2H-niobium diselenide, Nb-site Pd (Pd_{Nb}), 1 in 8 by r2SCAN+D3(BJ) => lattice constant a 3.439 Å, lattice constant c 12.90 Å, mean distance from the doped site to its 6 nearest neighbours 2.636 Å, change in volume per atom -1.077 %
Sr2PdAg, slab model of the (110) surface, about 13 Å thick, with Au for the outermost Ag by DFT-LDA => calculated band gap 0.00 eV
Co5CuAl6(010) surface [Cmmm], 6.1 Å film by DFT (PBEsol) => mean distance to the nearest neighbour 2.414 Å, distance between the film's outermost nuclei 4.339 Å, shortest distance between two atoms 2.355 Å
Y2Ni2Cu3(100) surface [C2/m], 4.4 Å film by PBEsol+DMFT => largest lasting moment of a d shell in the paramagnet 0.040 μB, largest instantaneous moment of a d shell 0.982 μB, mass enhancement of the quasiparticles 1.137
Pd8ZnIn2(110) surface [C2/m], 7.8 Å film by r2SCAN meta-GGA => work function 4.46 eV
AcLaS4 [Cm] by HSE06 hybrid DFT => volume 27.1 Å³ per atom
Li2YLuS4 [I-4m2] by TPSSh => volume 19.2 Å³ per atom
Y2Pd6B [Fm-3m] by r2SCAN meta-GGA => density of states within about 0.4 eV of the Fermi level 0.401 states/eV per atom
TiRh3 [P63/mmc] by r2SCAN+rVV10 => density of states within about 0.4 eV of the Fermi level 0.800 states/eV per atom
PtSn4-type IrSn4(010) surface, 23.0 Å film by HSE06 hybrid DFT => calculated band gap 0.00 eV [experiment: bulk IrSn4 (I41/acd): band gap = 0 eV (a metal, no gap)]
Rh8Sn [I4/mmm], (001) surface, 5.8 Å film by HSEsol (remark: doubtful: it includes the strain energy of another functional's geometry) => surface energy 2.55 J/m²
Ni8InSn2 [Immm], neutral Ni vacancy (11-fold site), 33-atom cell, from the pure elements by r2SCAN meta-GGA => formation energy 0.77 eV
3R delafossite YCuO2, O-site Si (Si_{O}), 12.5% Si by GW (G0W0 from r2SCAN) => calculated widest gap near the Fermi level 0.926 eV, calculated gap between filled and empty levels 0.926 eV [experiment: undoped YCuO2 (phase not stated): optical gap = 3.5 eV]
Hf2PtSe3Te3, neutral vacant Te site (Va_{Te}) (site 1 of 3) in a sheet, 27-atom cell, from the pure elements by DFT-LDA (remark: doubtful: it includes the strain energy of another functional's geometry) => formation energy 1.16 eV
ordered Mg0.5Cd0.5S0.5Se0.5 [Pmc21], Se-site Sb (Sb_{Se}), 1 in 8 by HSE06 hybrid DFT => calculated widest gap near the Fermi level 1.196 eV, calculated gap between filled and empty levels 1.196 eV, net spin moment of the cell 1 μB, largest spin moment on one atom 0.376 μB
TiNb2Mo3 [Cmm2], (010) surface, 4.5 Å film by r2SCAN meta-GGA => surface energy 2.53 J/m²
NaBa3SbO6 [R-3c], neutral vacant O site (Va_{O}), 44-atom cell, from the pure elements by r2SCAN meta-GGA => formation energy 4.54 eV
BeCdHg3S5 [P1] by GW (G0W0 from PBEsol) => calculated band gap 1.13 eV
CaMg2Tl4Al2 [C2/m] by MACE-MPA-0 (machine-learned potential) => formation energy 0.00 eV per atom
CsRb2Au3Sb2 [R-3m] by r2SCAN+D3(BJ) (remark: doubtful) => mean electron effective mass 0.37 electron masses
KInTe2 [I4/mcm], neutral Te on the In site (Te_{In}), 32-atom cell, from the pure elements by PBEsol+D3(BJ) (remark: doubtful: it includes the strain energy of another functional's geometry) => formation energy 2.08 eV
Ca2BiAs(110) surface [P4/mmm], 12.5 Å film by HSEsol => calculated band gap 0.00 eV
ordered Cd0.6Hg0.4S [Imm2] by r2SCAN meta-GGA => mean electron effective mass 0.09 electron masses
Cu2BiO4 [C2/c], Bi-site Pb (Pb_{Bi}), 1 in 4 by HISS => net spin moment of the cell 3 μB, largest spin moment on one atom 0.711 μB
Y5Au4Al(110) surface [P4/mmm], 7.5 Å film by r2SCAN meta-GGA => surface energy 1.11 J/m²
Sr4Zn3Ge [Pmm2], neutral Zn vacancy (site 1 of 3), 32-atom cell, from the pure elements by SOGGA11 (remark: doubtful: it includes the strain energy of another functional's geometry) => formation energy 0.59 eV
LaCu2, (110) film, about 13 Å thick, with Ge for the outermost Cu by r2SCAN meta-GGA => work function 3.53 eV
TiPdNiGa [F-43m] by mBEEF => density of states within about 0.4 eV of the Fermi level 0.698 states/eV per atom
MgSc2MoO6 [R3], neutral O interstitial, 40-atom cell, from the pure elements by r2SCAN meta-GGA => formation energy -1.29 eV
Au8Ag3In2 [Cmmm] by r2SCAN meta-GGA (remark: without LO-TO splitting) => highest zone-center phonon frequency 163 cm⁻¹
HfO2 [P42/nmc], (101) surface, 11.7 Å film by HSE06 hybrid DFT => ionization potential 7.74 eV
HfTi2Te6, two-dimensional structure by r2SCAN+D3(BJ) => calculated gap between filled and empty levels 0.000 eV